First-principles data

| crystal | symmetry | case | functional | remark | result | experiment |
|---|---|---|---|---|---|---|
| trigonal MgZnO₂ | P3m1 | - | PBEsol | - | V/N 12 Å³ per atom | - |
| cubic gallium phosphide(110) | - | 5.8 Å thick | PBE+D3(BJ) | - | EA 4.9 eV | electron affinity 3.74 eV ((110) face, photoemission ionisation energy less the band gap) |
| orthorhombic Ag₂CuSn | Pmm2 | - | PBE | - | length of lattice vector a 4.718 Å; b-axis lattice constant 5.988 Å; unit-cell edge length c 5.074 Å | - |
| tetragonal dicobalt boride(101) | I4/mcm | 6.4 Å thick | LDA | - | density of states within about 0.2 eV of the Fermi energy 1.299 states/eV per atom; DOS spin polarization near E_F -57.02 %; highest spin moment of any atom 1.108 μB | - |
| CdI2-type tin diselenide | - | ultrathin sheet, 4-layer stack | r²SCAN+D3(BJ) | - | hole effective mass (harmonic mean over directions) 0.447 m0 | - |
| trigonal ZrSSe | P3m1 | ultrathin sheet, 1 layer thick | vdW-DF-C09 | doubtful | EA 5.1 eV | - |
| MgCdSe2 | P3m1 | - | PBE | - | conduction-band effective mass 0.13 m0 | - |
| AuBr | P42/ncm | sheet, 4 layers | r²SCAN+D3(BJ) | doubtful | conduction-band effective mass 0.67 m0 | - |
| trigonal platinum disulfide | P3̄m1 | ultrathin sheet, 2-layer stack | LDA | - | EA 5.0 eV | - |
| trigonal HfTi₂C₃ | P3̄m1 | - | TPSS | - | density of states within about 0.4 eV of the Fermi energy 0.154 states/eV per atom | - |
| triclinic GeSi₇ | P1 | - | PBEsol | - | length of lattice vector a 3.867 Å; b-axis lattice constant 6.696 Å; unit-cell edge length c 6.697 Å | - |
| α-zinc diphosphide(001) | P4₃2₁2 | 13.8 Å thick | PBEsol | - | EA 3.6 eV | - |
| MnFeCo | I4mm | (100) surface, 4.2 Å film | MEAM (force field) | - | surface energy σ 2.1 J/m² | - |
| MnAs | Pnma | (001) surface, 11.9 Å film | r2SCAN | - | calculated VBM–CBM gap 0.0 eV | bulk MnAs (P63/mmc): band gap 0 eV (a metal, no gap) |
| Ba3Mg2ZnB3O9F3 | R3 | - | SevenNet-l3i5 (machine-learned potential) | - | bulk modulus B 79 GPa | - |
| HfTiSe4 | P-3m1 | - | r2SCAN | - | density of states within about 0.4 eV of the Fermi energy 0.168 states/eV per atom | - |
| orthorhombic IrNi₂Cu(110) | Pmmm | 8.5 Å thick | WC | doubtful: it includes the strain energy of another functional's geometry | surface energy σ 2.2 J/m² | - |
| monoclinic Sn₂Ge₆S₃Se₅ | Pm | - | LDA | - | hole effective mass (harmonic mean over directions) 0.288 m0 | - |
| orthorhombic SnGeO₄(100) | Cmmm | 9.8 Å thick | RPBE | - | EA 7.0 eV | - |
| DyLaRu6BC3 | P-6m2 | - | MACE-MPA-0 (machine-learned potential) | - | bulk modulus B 234 GPa | - |
| ZrTiO4 | P2/c | (001) surface, 7.7 Å film | PBE | - | calculated VBM–CBM gap 2.4 eV | bulk ZrTiO4 (alloy, Pbcn): band gap 3.65 eV (diffuse reflectance at room temperature) |
| orthorhombic ScVAlAs | Pmn2₁ | - | PBEsol | - | length of lattice vector a 3.737 Å; b-axis lattice constant 6.723 Å; unit-cell edge length c 5.187 Å; ρ 5.040 g cm⁻³; mean NN distance 2.563 Å; minimum nearest-neighbour distance 2.514 Å | - |
| rhombohedral Ge₂STe(112̄0) | R3m | 8.0 Å thick | PBEsol | - | surface energy σ 0.3 J/m² | - |
| chalcopyrite copper gallium diselenide(110) | I4̄2d | 9.9 Å thick | HSE06 | - | EA 3.8 eV | CuGaSe2 (I-42d): electron affinity 4 eV |
| rhombohedral Al₂PAs(112̄0) | R3m | 13.8 Å thick | revTPSS | doubtful: it includes the strain energy of another functional's geometry | surface energy σ 0.8 J/m² | - |
| monoclinic Mg₃Zn₂O₅ | C2/m | - | MACE-MPA-0 (machine-learned potential) | - | lowest zone-centre optic mode frequency (negative when imaginary) 120.8 1/cm | - |
| trigonal W₂Se₃Te | P3̄m1 | Va_Te⁰, supercell of 36 atoms | rVV10 | - | average outward breathing displacement of the defect's nearest neighbours -0.162 Å; largest atomic shift in the host crystal 0.183 Å | - |
| triclinic Si₅C₇ | P1 | - | r2SCAN | doubtful | ΔE_mix vs. P43212 Si and P43212 C 106.9 meV/atom | - |
| AgSi4 | Fmmm | - | vdW-DF-cx | doubtful: it includes the strain energy of another functional's geometry | enthalpy of formation 0.3 eV/atom | - |
| orthorhombic indium(I) iodide(010) | Cmcm | 18.6 Å thick | r2SCAN | - | mean NN distance 3.212 Å; extent of the slab's atomic coordinates along the surface normal 16.57 Å; minimum nearest-neighbour distance 3.191 Å | - |
| SiGe | Pmna | (100) surface, 7.9 Å film, hydrogen-capped | HSE06@PBE | - | calculated direct band gap 1.760 eV | - |
| rhombohedral LuSc₃N₄ | R3̄m | Cd_Sc (site 1 of 2), 1 in every 12 substituted | rev-vdW-DF2 | - | calculated E_gap (HOMO-LUMO) 0.000 eV | - |